DFT results

Sn3S2Se4 in No. 156 (-1% uniaxial strain along [0001]) was studied in r2SCAN+D3(BJ), where its cell parameter a equals 3.774 angstrom, its unit-cell edge length c equals 18.22 angstrom, its crystallographic density Dx equals 5.441 g/cm3, its ⟨dNN⟩ equals 2.655 angstrom, its minimum distance from Sn to its nearest neighbors equals 2.607 angstrom and its maximum first-shell bond length around tin equals 2.698 angstrom.
CuAlS2 in P63/mmc (+2.4% uniaxial strain along [11-20]) was studied in r2SCAN+D3(BJ)-ATM, where its energy relative to the unstrained structure equals 3.495 meV/atom and its uniaxial normal stress (compression negative) equals 2.493 GPa.
W6MoSn in No. 200 (on the lattice of Nb6MoSn) was studied in PBEsol, where its EPC constant λ equals 0.650 and its electron mean free path λ (300 K) equals 3.352 nm.
Cu3InFe2S6 in No. 5 was studied in PBEsol (remark: not the ground state), where its average volume per atom equals 18.2 Å3/atom.
Ca2TaN3 in No. 15 was studied in HSE06, where its average volume per atom equals 15.3 Å3/atom.
Within SevenNet-0 (machine-learned potential), ordered Ba0.25Sr0.75O in No. 221 (remark: without LO-TO splitting) is found to have a highest Γ-point phonon frequency of 274 1/cm.
Measurements on unstrained Mg2TiO4 (alloy, Fd-3m) find a highest zone-centre phonon of 728 cm⁻¹ (Raman spectroscopy). Mg2TiO4 in P-3m1 (+3% shear strain between [1-100] and [0001]) was studied in PBEsol (remark: without LO-TO splitting), where its highest Γ-point phonon frequency equals 758 1/cm.
RaSnO3 in No. 221 was studied in OFR2, where its E_f equals -2.26 eV atom⁻¹.
Rb4HCl2Br in No. 10 (+1% uniaxial strain along [100], other dimensions held) was studied in B1WC, where its calculated lowest direct bandgap equals 4.814 eV.
Within r2SCAN, CuPt-ordered GaSb0.5As0.5 in No. 160 (1 + 1 superlattice) is found to have an average volume per atom of 25.8 Å3/atom.
Within SevenNet-l3i5 (machine-learned potential), GaGeIO6 in No. 149 is found to have an average volume per atom of 12.5 Å3/atom.
Mo2WRu3Ni6 in C2/m (-2.4% biaxial strain in the (001) plane) was studied in r2SCAN, where its cell parameter a equals 8.918 angstrom, its length of lattice vector b equals 5.012 angstrom, its unit-cell edge length c equals 6.477 angstrom, its crystallographic density Dx equals 11.84 g/cm3, its ⟨dNN⟩ equals 2.505 angstrom and its minimum distance from Ru to its nearest neighbors equals 2.506 angstrom.